With MACE-MPA-0 (machine-learned potential), we obtain for cubic GeTiO₃ (space group Pm-3m, cubic) a mean atomic volume of 11.8 Å³/atom. With r²SCAN, we obtain for cubic MnAl (space group Pm-3m, cubic) (+3% shear deformation between [110] and [001]) a magnetic moment per atom of 1.65 μ_B/atom. With DFT-LDA, we obtain for CaF2-type NiSi₂ (-0.8% isotropic strain within the (110) plane) a calculated electronic band gap of 0.00 eV. Calculations on trigonal Pt₂NiCuAl₅ (space group P3m1, trigonal) with PET-MAD-S 1.6 (machine-learned potential) yield a mean atomic volume of 16.4 Å³/atom. With r2SCANh, we obtain for tetragonal HfGeO₄ (space group P-4m2, tetragonal) (same cell size and shape as HfTiO₄) a calculated E_g^dir of 2.151 eV. With rev-vdW-DF2, we obtain for orthorhombic NbWMo₂S₈ (space group Pmm2, orthorhombic) (-3% [010] uniaxial strain, lateral dimensions fixed) a DOS within ~0.4 eV of E_F of 0.239 states/eV per atom, a strain energy of 4.180 meV/atom and a stress along the uniaxial loading direction (positive for tension) of -2.385 GPa. Calculations on tetragonal NbVO₄ (space group I-4m2, tetragonal) with BLYP yield a calculated electronic band gap of 0.00 eV. Calculations on CdCl2-type CoCl₂ (space group R-3m, rhombohedral) with rVV10 yield a largest single-site spin moment (m_max) of 2.505 Bohr magnetons. Measurements on CoCl2 (R-3m) find an ordered moment of 3.1 μB (rhombohedral, for Co, neutron diffraction). Calculations on orthorhombic Al₄PAs₃ (space group Amm2, orthorhombic) with PET-MAD-S 1.6 (machine-learned potential) yield a mean atomic volume of 22.3 Å³/atom. Calculations on IrAgO3 (space group Fd-3m) with r²SCAN yield a DOS within ~0.4 eV of E_F of 0.607 states/eV per atom. Calculations on spinel CuCrTiS₄ (space group Imma, orthorhombic) (+1% isotropic strain within the (100) plane) with MACE-MPA-0 (machine-learned potential) yield a strain energy of 1.827 meV/atom and an average in-plane stress (σ_xx + σ_yy)/2 (tensile > 0) of 1.642 GPa. With GGA-PBE, we obtain for triclinic CsSrCl₃ (space group P1, triclinic) (+1.5% shear deformation between [100] and [010]) a mean NN distance of 3.072 Å, a smallest first-neighbour distance of chlorine of 2.854 Å and a longest center-to-vertex distance in the Cl coordination polyhedron of 2.860 Å. Calculations on monoclinic TiSiO₄ (space group P2, monoclinic) (at a pressure of 5 GPa) with GGA-PBEsol yield a calculated E_g^dir of 3.808 eV. Calculations on tetragonal Mg₄CdO₅ (space group I4/m, tetragonal) with MACE-MPA-0 (machine-learned potential) yield a Hill shear modulus of 88.80 GPa, an E_VRH of 220.5 GPa, an elastic stiffness c11 of 244.9 GPa, an elastic stiffness c12 of 83.95 GPa, an elastic stiffness c13 of 97.32 GPa and an elastic stiffness c33 of 233.7 GPa. Calculations on NbV (space group Pm-3m) with SCAN yield a mean atomic volume of 15.5 Å³/atom. Calculations on L12 Pt₃Mn (space group Pm-3m, cubic) (FM) with GGA-PBE yield a magnetic moment per atom of 1.07 μ_B/atom. When Pt3Mn (Pm-3m) is measured, the saturation moment per atom is 1.01 μB. Calculations on wurtzite AlP with r²SCAN yield a mean atomic volume of 20.6 Å³/atom. Calculations on Pb2Zn2S3Te (space group P3m1) with GGA-PBE yield a ρ_calc of 5.496 g/cm^3, a mean NN distance of 2.613 Å, a lattice constant a of 4.040 Å, a c lattice constant of 16.43 Å and a mean Pb-site bond distance (CN = 4) of 2.994 Å. Calculations on alpha-PbF2 (space group Pnma) with HSE yield a calculated electronic band gap of 5.60 eV. Experiment gives PbF2 (CaF2 type, Fm-3m) a band gap of 5.0 eV (approximate). Calculations on cubic Cr₂CoGa (space group Fm-3m, cubic) with RPBE yield a mean atomic volume of 13.2 Å³/atom. With GGA-PBE, we obtain for K2TiMoO6 (space group P4/mmm) (at 10 GPa) a mean atomic volume of 11.7 Å³/atom. Calculations on rhombohedral Be₃Cd₂Zn₂S₇ (space group R3m, rhombohedral) with MACE-MPA-0+D3(BJ) (machine-learned potential) yield a bulk modulus of 78 GPa. With GGA-PBE, we obtain for tetragonal Cs₂PbGeI₆ (space group P4/mmm, tetragonal) a CBM effective mass of 0.18 m_e. Calculations on monoclinic SnSi₇Ge₈ (space group Cm, monoclinic) (-2.4% isotropic strain within the (100) plane) with GGA-PBE yield a mean atomic volume of 21.9 Å³/atom. Calculations on rhombohedral Ni₃Pb₂S₂ (space group R-3m, rhombohedral) (-1% isotropic strain within the (0001) plane) with B3LYP yield a calculated electronic band gap of 0.00 eV. With HSE06@PBE, we obtain for rhombohedral CdHgS₂ (space group R3m, rhombohedral) (-0.5% uniaxial strain parallel to [11-20]) a calculated electronic band gap of 0.97 eV. With PBE+D3, we obtain for orthorhombic SnGe₃O₈ (space group Cmmm, orthorhombic) (+2.4% uniaxial strain parallel to [010]) a CBM effective mass of 0.21 m_e. Calculations on WMoS4 (space group P-3m1) (+1% biaxial strain in the (0001) plane) with PBE+D3(BJ) yield an ε_⊥ (normal to the (0001) plane) of -0.324 %. Calculations on γ-GaSe (space group R3m, rhombohedral) with PET-MAD-S 1.6+D3(BJ) (machine-learned potential) yield a lowest ω_opt(Γ) (< 0 if imaginary) of 57.63 1/cm. Calculations on tetragonal WMoO₆ (space group P4/mmm, tetragonal) (at a pressure of 7.5 GPa) with MACE-MPA-0 (machine-learned potential) yield a mean atomic volume of 13.8 Å³/atom. With GGA-PBEsol, we obtain for a 2D slab of As₂Te₃ (+0.75% uniaxial strain along the shortest lattice vector) a lattice constant a of 4.003 Å, a cell parameter along the b axis of 9.929 Å, a mean NN distance of 2.715 Å, a distance between the outermost atomic planes of 5.987 Å, a smallest first-neighbour distance of arsenic of 2.636 Å and a longest center-to-vertex distance in the As coordination polyhedron of 2.927 Å. Calculations on orthorhombic Pt₂PbSi (space group Pmc2₁, orthorhombic) with GGA-PBEsol yield a heat of formation of -0.33 eV per atom.